First-principles data

r²SCAN run on NaCl-type SrTe finished: effective hole mass m_h* along the direction of largest mass = 0.677 m_e, energy separation between the highest and second-highest valence bands at the VBM k-point = 0.00 eV
r²SCAN run on LiCrS2 (P-3m1, trigonal) finished: effective hole mass m_h* along the direction of largest mass = 8.67 m_e, energy separation between the highest and second-highest valence bands at the VBM k-point = 0.05 eV, minimum interband spacing to the next-higher band over near-edge electron states = 0.06 eV, minimum splitting between the top two valence bands near the VBM = 0.01 eV
r²SCAN+rVV10 run on LiBaBi (P-6m2, hexagonal) finished: effective hole mass m_h* along the direction of largest mass = 1.37 m_e, energy separation between the highest and second-highest valence bands at the VBM k-point = 0.49 eV, minimum interband spacing to the next-higher band over near-edge electron states = 1.10 eV, minimum splitting between the top two valence bands near the VBM = 0.00 eV, average effective mass of the heavier carrier = 0.23 m_e, contrast in directionality between electrons and holes = 1.7
r²SCAN+rVV10 run on CrCl3 (P6_3/mcm, hexagonal) finished: effective hole mass m_h* along the direction of largest mass = 15.18 m_e, energy separation between the highest and second-highest valence bands at the VBM k-point = 0.00 eV, minimum interband spacing to the next-higher band over near-edge electron states = 0.00 eV, minimum splitting between the top two valence bands near the VBM = 0.00 eV
a calculation of effective masses (r²SCAN on HSE06's structure, without spin-orbit coupling) run on MgIn2Se4 (R-3m, rhombohedral) (remark: or more) finished: effective hole mass m_h* along the direction of largest mass = 50 m_e
r²SCAN run on MoTe4Br (P-1, triclinic) finished: effective hole mass m_h* along the direction of largest mass = 1.78 m_e, energy separation between the highest and second-highest valence bands at the VBM k-point = 0.31 eV, minimum interband spacing to the next-higher band over near-edge electron states = 0.29 eV, minimum splitting between the top two valence bands near the VBM = 0.17 eV, r²SCAN mean in-plane hole mass = 0.93 m_e
r²SCAN+rVV10 run on Re3Se4Cl (P-1, triclinic) finished: effective hole mass m_h* along the direction of largest mass = 1.92 m_e, energy separation between the highest and second-highest valence bands at the VBM k-point = 0.14 eV, minimum interband spacing to the next-higher band over near-edge electron states = 0.35 eV, minimum splitting between the top two valence bands near the VBM = 0.03 eV
r²SCAN run on ordered K1.5Na1.5HTe (R-3m, rhombohedral) finished: effective hole mass m_h* along the direction of largest mass = 1.56 m_e, energy separation between the highest and second-highest valence bands at the VBM k-point = 0.17 eV, minimum interband spacing to the next-higher band over near-edge electron states = 0.00 eV, minimum splitting between the top two valence bands near the VBM = 0.04 eV, p-type N_v*K* = 3.0
r²SCAN run on NbHSe2 (P63/mmc) finished: effective hole mass m_h* along the direction of largest mass = 1.38 m_e, energy separation between the highest and second-highest valence bands at the VBM k-point = 0.37 eV, minimum interband spacing to the next-higher band over near-edge electron states = 0.38 eV, minimum splitting between the top two valence bands near the VBM = 0.14 eV, r²SCAN mean in-plane hole mass = 0.96 m_e
r²SCAN+rVV10 run on HfOS (P2_13, cubic) finished: effective hole mass m_h* along the direction of largest mass = 1.26 m_e, energy separation between the highest and second-highest valence bands at the VBM k-point = 0.00 eV, minimum interband spacing to the next-higher band over near-edge electron states = 0.00 eV, minimum splitting between the top two valence bands near the VBM = 0.00 eV, absolute CBM offset between spin channels = 0.00 eV, depth of the highest opposite-spin valence state below the valence band maximum = 0.00 eV
r²SCAN+rVV10 run on In5Te6Cl3 (Pm, monoclinic) (remark: or more) finished: effective hole mass m_h* along the direction of largest mass = 50 m_e
r²SCAN+rVV10 run on SiS2 (P42/nmc) (remark: or more) finished: effective hole mass m_h* along the direction of largest mass = 50 m_e
r²SCAN run on InSnSbO6 (P312) finished: effective hole mass m_h* along the direction of largest mass = 16.16 m_e, energy separation between the highest and second-highest valence bands at the VBM k-point = 0.49 eV, minimum same-k energy spacing from the lowest conduction band to the next near the conduction band minimum = 4.90 eV, minimum splitting between the top two valence bands near the VBM = 0.07 eV
r²SCAN+rVV10 run on Sr3SnSe4 (R3m, rhombohedral) finished: effective hole mass m_h* along the direction of largest mass = 0.17 m_e, energy separation between the highest and second-highest valence bands at the VBM k-point = 2.27 eV, minimum interband spacing to the next-higher band over near-edge electron states = 0.11 eV, minimum splitting between the top two valence bands near the VBM = 2.15 eV, largest effective mass of either carrier type along any direction = 0.35 m_e
r²SCAN+rVV10 run on NaCrSe2 (R-3m, rhombohedral) finished: effective hole mass m_h* along the direction of largest mass = 6.32 m_e, energy separation between the highest and second-highest valence bands at the VBM k-point = 0.00 eV, minimum interband spacing to the next-higher band over near-edge electron states = 0.83 eV, minimum splitting between the top two valence bands near the VBM = 0.00 eV
r²SCAN+rVV10 run on KAcSiTe4 (P21) finished: effective hole mass m_h* along the direction of largest mass = 8.29 m_e, energy separation between the highest and second-highest valence bands at the VBM k-point = 0.25 eV, minimum interband spacing to the next-higher band over near-edge electron states = 0.17 eV, minimum splitting between the top two valence bands near the VBM = 0.13 eV
r²SCAN run on CsTlCl2 (Pm) finished: effective hole mass m_h* along the direction of largest mass = 1.485 m_e, energy separation between the highest and second-highest valence bands at the VBM k-point = 1.21 eV, average effective mass of the heavier carrier = 0.78 m_e, heavier-to-lighter carrier mean effective mass ratio = 1.36
r²SCAN run on CaCdO2 (R-3m, rhombohedral) finished: effective hole mass m_h* along the direction of largest mass = 1.68 m_e, energy separation between the highest and second-highest valence bands at the VBM k-point = 0.00 eV, minimum interband spacing to the next-higher band over near-edge electron states = 4.24 eV, minimum splitting between the top two valence bands near the VBM = 0.00 eV
r²SCAN run on LiBeSb (F-43m, cubic) finished: effective hole mass m_h* along the direction of largest mass = 0.24 m_e, energy separation between the highest and second-highest valence bands at the VBM k-point = 0.00 eV, minimum interband spacing to the next-higher band over near-edge electron states = 0.21 eV, minimum splitting between the top two valence bands near the VBM = 0.00 eV, absolute CBM offset between spin channels = 0.00 eV, depth of the highest opposite-spin valence state below the valence band maximum = 0.00 eV
r²SCAN run on ordered LiMg0.5Cd0.5Sb (I-42d, tetragonal) finished: effective hole mass m_h* along the direction of largest mass = 0.40 m_e, energy separation between the highest and second-highest valence bands at the VBM k-point = 0.02 eV, minimum interband spacing to the next-higher band over near-edge electron states = 0.00 eV, minimum splitting between the top two valence bands near the VBM = 0.00 eV, r2SCAN-calculated heaviest directional mass among electrons and holes = 0.40 m_e
r²SCAN+rVV10 run on TiSe3 (P2_1/m, monoclinic) finished: effective hole mass m_h* along the direction of largest mass = 12.65 m_e, valence-band DOS effective mass = 1.51 m_e, energy separation between the highest and second-highest valence bands at the VBM k-point = 0.05 eV, minimum splitting between the top two valence bands near the VBM = 0.00 eV
a calculation of effective masses (r²SCAN on HSE06's structure, without spin-orbit coupling) run on BeIn2O4 (I4/mmm, tetragonal) (remark: or more) finished: effective hole mass m_h* along the direction of largest mass = 50 m_e
r²SCAN+rVV10 run on BaCS3 (R3m, rhombohedral) finished: effective hole mass m_h* along the direction of largest mass = 2.04 m_e, energy separation between the highest and second-highest valence bands at the VBM k-point = 0.53 eV, minimum interband spacing to the next-higher band over near-edge electron states = 1.74 eV, minimum direct VB1–VB2 splitting near the VBM = 0.47 eV
r²SCAN+rVV10 run on Sb2SeS2 (R3m) finished: effective hole mass m_h* along the direction of largest mass = 0.50 m_e, energy separation between the highest and second-highest valence bands at the VBM k-point = 1.84 eV, minimum interband spacing to the next-higher band over near-edge electron states = 0.75 eV, minimum splitting between the top two valence bands near the VBM = 1.34 eV, largest effective mass of either carrier type along any direction = 0.76 m_e
r²SCAN run on MoTe3SeI (P-1, triclinic) finished: effective hole mass m_h* along the direction of largest mass = 1.76 m_e, energy separation between the highest and second-highest valence bands at the VBM k-point = 0.46 eV, minimum interband spacing to the next-higher band over near-edge electron states = 0.58 eV, minimum splitting between the top two valence bands near the VBM = 0.26 eV, r²SCAN mean in-plane hole mass = 1.14 m_e
r²SCAN+rVV10 run on Hg2InSe3I (P2_1, monoclinic) finished: effective hole mass m_h* along the direction of largest mass = 1.34 m_e, energy separation between the highest and second-highest valence bands at the VBM k-point = 0.03 eV, minimum interband spacing to the next-higher band over near-edge electron states = 1.65 eV, minimum splitting between the top two valence bands near the VBM = 0.00 eV, absolute CBM offset between spin channels = 0.00 eV, depth of the highest opposite-spin valence state below the valence band maximum = 0.00 eV
r²SCAN+rVV10 run on CsCuTe (P6_3/mmc, hexagonal) finished: effective hole mass m_h* along the direction of largest mass = 7.28 m_e, energy separation between the highest and second-highest valence bands at the VBM k-point = 0.00 eV, minimum interband spacing to the next-higher band over near-edge electron states = 0.47 eV, minimum splitting between the top two valence bands near the VBM = 0.00 eV
r²SCAN+rVV10 run on Cs2O2 (Immm, orthorhombic) finished: effective hole mass m_h* along the direction of largest mass = 2.88 m_e, energy separation between the highest and second-highest valence bands at the VBM k-point = 0.73 eV, minimum interband spacing to the next-higher band over near-edge electron states = 0.48 eV, minimum splitting between the top two valence bands near the VBM = 0.58 eV, absolute CBM offset between spin channels = 0.00 eV, depth of the highest opposite-spin valence state below the valence band maximum = 0.00 eV
r²SCAN run on B4 ZnO finished: effective hole mass m_h* along the direction of largest mass = 2.68 m_e, energy separation between the highest and second-highest valence bands at the VBM k-point = 0.00 eV, minimum interband spacing to the next-higher band over near-edge electron states = 4.51 eV, minimum splitting between the top two valence bands near the VBM = 0.00 eV [measured: hole mass 0.59 m_e (wurtzite, single value)]
r²SCAN+rVV10 run on Sr3In2P4 (Pnnm, orthorhombic) finished: effective hole mass m_h* along the direction of largest mass = 1.84 m_e, energy separation between the highest and second-highest valence bands at the VBM k-point = 0.08 eV, minimum interband spacing to the next-higher band over near-edge electron states = 0.06 eV, minimum splitting between the top two valence bands near the VBM = 0.01 eV, absolute CBM offset between spin channels = 0.00 eV, depth of the highest opposite-spin valence state below the valence band maximum = 0.00 eV
r²SCAN+rVV10 run on gamma-InSe (R3m, rhombohedral) finished: effective hole mass m_h* along the direction of largest mass = 1.65 m_e, energy separation between the highest and second-highest valence bands at the VBM k-point = 1.22 eV, minimum interband spacing to the next-higher band over near-edge electron states = 1.64 eV, minimum splitting between the top two valence bands near the VBM = 1.12 eV, absolute CBM offset between spin channels = 0.00 eV, depth of the highest opposite-spin valence state below the valence band maximum = 0.00 eV [measured: hole mass 0.17 m_e (gamma-rhombohedral, along c, quoted measured value from earlier work)]
r²SCAN run on SrP3 (C2/m, monoclinic) finished: effective hole mass m_h* along the direction of largest mass = 10.89 m_e, energy separation between the highest and second-highest valence bands at the VBM k-point = 0.63 eV, minimum interband spacing to the next-higher band over near-edge electron states = 0.44 eV, minimum splitting between the top two valence bands near the VBM = 0.56 eV